Calculated properties

| Compound | Space group | System | lab value | Theory | Remark | Theoretical band gap [eV] |
|---|---|---|---|---|---|---|
| rhombohedral Li2Co3NbO8 | R-3m | - | - | DFT (PBE) | doubtful | 0.84 |
| In4SSeTe4 | C2/m | at 4 GPa | - | SCAN | - | 0.00 |
| trigonal Ti3Mo3Al2C4 | P3m1 | - | - | DFT (PBEsol) | - | 0.00 |
| monoclinic CsLuC2O6 | C2/c | uniaxial strain ε = -2% along [100] | - | DFT (PBE) | - | 4.28 |
| trigonal Ga2AlN3 | P3m1 | - | Ga2AlN3 (alloy, P63mc): band gap 4.09 eV (film, photoluminescence peak) | B3LYP | - | 3.98 |
| rhombohedral Ti2CO | R-3m | ε_biax = -1% in the (11-20) plane | - | DFT-LDA | - | 0.00 |
| tetragonal ScBa2TaO6 | P4/mmm | - | ScBa2TaO6 (Fm-3m): band gap 4.66 eV (powder, diffuse reflectance) | r2SCAN meta-GGA | - | 3.34 |
| MoSn3S8 | R-3m | - | - | PW91 | - | 0.00 |
| zinc-blende BP | F-43m | +2.4% biaxial strain in the (110) plane, other dimensions held | unstrained BP (F-43m): band gap 2.1 eV | GW (G₀W₀@PBE) | - | 1.85 |
| orthorhombic NbVO4 | Pmn21 | uniaxial strain ε = +1.5% along [010] | - | DFT (PBE) | - | 0.00 |
| trigonal ordered Ga0.75Al0.25N | P3m1 | - | Ga0.75Al0.25N (alloy): optical gap 4.2 eV (film, nanostructure, 10 K, approximate absorption edge, waveguide layer in GaN quantum dot heterostructure, photoluminescence excitation) | HSE06@PBE | - | 3.66 |
| orthorhombic TaNb3AsP3 | Pmm2 | uniaxial strain ε = -1.5% along [100] | - | RPBE | - | 0.00 |
| 14H-SiC | - | ε_biax = -1.2% in the (0001) plane | unstrained SiC (2H, P63mc): band gap 3.3 eV (indirect) | HSE06@PBE | - | 2.69 |
| bcc Sn | - | - | Sn (α (gray tin), Fd-3m): band gap 0.0 eV (zero-gap) | DFT-LDA | - | 0.00 |
| rhombohedral AlNi | R-3m | lattice fixed to that of AlCu | unstrained AlNi (CsCl structure, Pm-3m): band gap 0 eV (metallic, no gap) | AM05 | - | 0.00 |
| ScInN2 | R-3m | - | - | GW (G₀W₀@PBE) | - | 2.66 |
| 3R-MoSe2 | - | ε_biax = -1% in the (0001) plane | MoSe2 (3-layer polytype, R3m): optical gap 1.51 eV (nanostructure, 2 layers, photoluminescence) | HSE06@PBE | - | 1.19 |
| monoclinic ordered RuGe0.5Si0.5 | P21 | ε_biax = +1.5% in the (001) plane | unstrained RuGe0.5Si0.5 (alloy, P213): band gap 0.2 eV (electrical transport) | HSE06@PBE | doubtful: the step to a band edge, which was taken from another method's bands, may not hold here | 0.15 |
| monoclinic SnGeS2Se2 | Pm | uniaxial strain ε = +2.4% along [001] | - | B3LYP | - | 1.27 |
| monoclinic SnSi2C3 | Cm | - | - | rSCAN | - | 0.00 |
| monoclinic SnSSe | Cc | uniaxial strain ε = +1.6% along [010] | SnSSe (alloy, P-3m1): band gap 1.59 eV (nanostructure, diffuse reflectance) | PBE0 | - | 3.25 |
| V2RuCoSi2 | R-3m | -1.5% biaxial strain in the (0001) plane, other dimensions held | - | DFT-LDA | - | 0.00 |
| SrZrTe6 | - | isolated sheet | - | DFT (PBE) | - | 0.00 |
| tetragonal PtAg2Cu3 | P4mm | - | - | DFT (PBEsol) | - | 0.00 |
| Bi2Se3 | - | isolated sheet | - | r2SCAN meta-GGA | - | 1.19 |
| cubic CoMgAl4O8 | F-43m | - | - | HSE03 | - | 4.76 |
| rhombohedral ZnCdGeSiO6 | R3 | - | - | PBE0@PBE | - | 4.95 |
| InGa3Al2N6 | P3m1 | +2% biaxial strain in the (11-20) plane | - | DFT (PBE) | - | 0.82 |
| antiperovskite Ca3PbO | Pm-3m | - | - | HSE06 hybrid DFT | - | 0.44 |
| orthorhombic AlB3N3P | Imm2 | P = 1.5 GPa | - | DFT (PBE) | - | 1.11 |
| ScAlN2 | P3m1 | +0.75% uniaxial strain along [0001] | - | HSE06 hybrid DFT | - | 4.46 |
| trigonal MgCdZn8Se10 | P3m1 | ε_biax = +3% in the (10-10) plane | - | HSE06@PBE | - | 1.56 |